compound	space group	system	theory	remark	result	observed
cubic CrIr3	Pm-3m	(111) surface, spin polarisation off	GGA-PBE	-	surface energy γ 2.4 J m⁻²	-
cubic CaLuRh2	Fm-3m	-	r²SCAN	-	density ρ 9.28 g/cm3; energy above the convex hull of competing phases 47 meV atom⁻¹; cohesive energy 4.99 eV atom⁻¹; DOS at the Fermi level 0.30 per eV per atom	-
knock-on displacement of thallium in InSb	-	-	PBEsol Born-Oppenheimer dynamics with relativistic knock-on kinematics	-	knock-on threshold electron energy 358 keV	-
tetragonal LaZrPt	P4/nmm	-	r²SCAN	-	ΔHf -0.9 eV atom⁻¹	-
4H-SiC, doped with 10^20.2 cm⁻³ Al, grown at 2200 °C with anion share 1 and 10^−1 bar of hydrogen, annealed at 1200 °C	-	-	r2SCAN	hydrogen from H2 or its compound with the anion, whichever gives it the lower chemical potential	decimal logarithm of the hole number density per cubic centimetre 19.77; acceptor ionization energy 0.160 eV; supersaturation (μ − μ_sat) -0.480 eV	-
NaCaP	F-43m	-	r2SCAN+rVV10	-	density ρ 2.04 g/cm3; energy above the convex hull of competing phases -42 meV atom⁻¹; cohesive energy 3.29 eV atom⁻¹	-
tetragonal K3ZnF5	P4/mmm	-	r²SCAN	-	density ρ 3.14 g/cm3; energy above the convex hull of competing phases 9 meV atom⁻¹; cohesive energy 3.81 eV atom⁻¹	-
HfAsSe	P4/nmm	(001) surface	r2SCAN+rVV10	-	WF 4.4 eV	-
C in 400 nm of Ga19In17N36, doped to 1e17 cm⁻³	-	-	drift-diffusion with HSE06 capture coefficients and PBE+U band edges corrected to HSE06	-	open-circuit potential 1.22 V; solar cell efficiency 8.82 %	-
half-Heusler HoAuPb	-	-	r²SCAN	-	mean atomic volume 26 Å^3/atom	volume = 25.27 Å³/atom (diffraction)
InVO4	Cmcm	(011) surface	band alignment in G0W0 (on r2SCAN's bands)	-	E_vac − E_CBM (G0W0, most stable face) 4.09 eV	-
cubic TmCuPb	F-43m	(100) surface	r²SCAN	on (100), nearest to Cu	DFT-r2SCAN energy of side-by-side CH4 dissociation products -0.48 eV	-
rhombohedral TlHg2TaO6	R-3	-	r2SCAN+rVV10	-	density ρ 11.09 g/cm3; cohesive energy 4.37 eV atom⁻¹	-
orthorhombic LaCu5	Cmcm	-	r²SCAN	-	density ρ 7.98 g/cm3; cohesive energy 4.00 eV atom⁻¹; DOS at the Fermi level 0.483 per eV per atom	-
tetragonal BaNi2Si2	I4/mmm	(001) surface, spin polarisation off	GGA-PBE	-	WF 1.4 eV	-
cubic MoSCl	F-43m	-	HSE06+D3	-	mean atomic volume 18 Å^3/atom	-
orthorhombic YTaC2	Pnma	-	r²SCAN	-	mean atomic volume 14 Å^3/atom	-
ZrCu2P2	P-3m1	(01-11) surface	RPBE	-	E_ads(H) from RPBE 0.75 eV; RPBE adsorption energy of CH3 1.33 eV; ΔE_H* − ΔE_CH3* from RPBE -0.57 eV	-
Ni(111) with a surface layer of Ni3Ag (T = 277 °C, strain = +2%)	-	-	RPBE harmonic vibrations	-	atop CO C-O stretch 2013 cm^-1	-
brucite Mg(OH)2	P-3m1	-	r2SCAN+U, scaled to measurement	-	r2SCAN+U-derived photon energy of Mn(II) emission 1.66 eV	-
BaScCu8	R-3m	no spin	r²SCAN	-	mean atomic volume 18 Å^3/atom	-
orthorhombic Yb3GeO	Pnma	(111) surface	r2SCAN+rVV10	-	surface energy γ 1.3 J m⁻²	-
tetragonal PbVO3	-	-	r2SCAN+U	-	ΔHf -2.1 eV atom⁻¹	-
PbCu2O2	C2/c	-	r²SCAN	-	calculated band gap Eg 0.8 eV	band gap = 1.7 eV (powder, optical measurement)
WReB6	R3m	-	r²SCAN	-	ΔHf -0.2 eV atom⁻¹	-
monoclinic Tl(BF4)F2	P2_1	-	r2SCAN+rVV10	-	mean atomic volume 12 Å^3/atom	-
Mo2N3	P-6m2	(0001) surface	r2SCAN+rVV10	-	surface energy γ 1.4 J m⁻²	-
triclinic K2H2TeO5	P-1	-	r²SCAN	-	stabilisation energy of the self-trapped hole relative to the delocalised hole 1.33 eV; energy of the self-trapped hole level above the valence band maximum 3.39 eV	-
SnO2	P-3m1	-	HSE	-	calculated band gap Eg 3.4 eV	SnO2 (phase not stated): band gap = 3.6 eV (bulk, approximate)
HfO2: monoclinic HfO2 with 2 N added and 1 O removed, in charge state −2, structure e32e8a	-	-	r²SCAN	-	energy referenced to the starting point -2.20 eV	-
orthorhombic La3Cu4Ge4	Immm	-	r²SCAN	-	mean atomic volume 20 Å^3/atom	-
TaSiSb	P4/nmm	compare: mixture	GGA-PBEsol	-	PBEsol equilibrium volume 17.88 Å^3/atom; E_f (PBEsol) -0.387 eV atom⁻¹	-